Simulation summary

Formula & Symmetry & measured & Theory & Volume [Å³/atom] \\
\hline
ordered Mg0.25Cd0.25Zn0.5O & Amm2, no. 38 & - & PBEsol & 13.4 \\
ordered In0.5Ga0.5Se & P-3m1, no. 164 & - & r²SCAN+D3(BJ) & 27.0 \\
zinc-blende Si0.5Ge0.5 & - & - & PBE & 22.1 \\
ordered Ta0.5Nb0.5C & P4/mmm, no. 123 & - & PET-OMat-S (machine-learned potential) & 11.3 \\
Sr2HfTiO6 & P4/mmm & - & SevenNet-l3i5 (machine-learned potential) & 13.2 \\
YScInN3 & I4mm, no. 107 & - & PBE & 13.2 \\
ordered In0.5Al0.25Ga0.25N & Pm, no. 6 & - & SevenNet-0 (machine-learned potential) & 13.5 \\
K2NaN9 & C2/m, no. 12 & - & PBEsol & 18.0 \\
ordered ZnS0.2Se0.6Te0.2 & Imm2, no. 44 & - & Stillinger-Weber (force field) & 23.4 \\
Na2K2HCl3 & I4/mmm & - & RPBE & 28.9 \\
CrZrN2 & P4/mmm, no. 123 & - & MACE-MPA-0 (machine-learned potential) & 10.7 \\
ZnO & F-43m & ZnO (P63mc): volume = 11.90 Å³/atom (298 K, diffraction) & BLYP & 12.8 \\
NaInTe2 & I4/mcm & volume = 31.53 Å³/atom (diffraction) & PBEsol & 30.1 \\
delafossite LaCuO2 & - & volume = 18.10 Å³/atom (diffraction) & PBE & 18.4 \\
ordered Sn0.25Ge0.25Si0.5O2 & P1, no. 1 & - & PBE & 17.4 \\
NaLi2Sc3N3Cl3 & Cm & - & PET-MAD-S 1.6+D3(BJ) (machine-learned potential) & 14.5 \\
B20 MnSi & P213 & volume = 11.82 Å³/atom (diffraction) & SevenNet-0 (machine-learned potential) & 11.6 \\
ordered CsBr0.5I0.5 & P4/mmm, no. 123 & - & PBEsol & 41.7 \\
ordered Mg0.6Zn0.3Cd0.1O & Pm, no. 6 & - & PBE & 10.2 \\
HfNbCP & P4/mmm, no. 123 & - & r2SCAN & 14.5 \\
AlInGa4Se3S3 & Cm, no. 8 & - & PET-OMat-S+D3(BJ) (machine-learned potential) & 23.7 \\
ScGaIn2O6 & R3, no. 146 & - & PBEsol & 11.7 \\
ordered In0.75Ga0.25Se & Cm, no. 8 & - & MACE-MPA-0+D3(BJ) (machine-learned potential) & 28.9 \\
ordered GaAl0.5In0.5AsBi & Pm, no. 6 & - & PET-MAD-S 1.6 (machine-learned potential) & 28.7 \\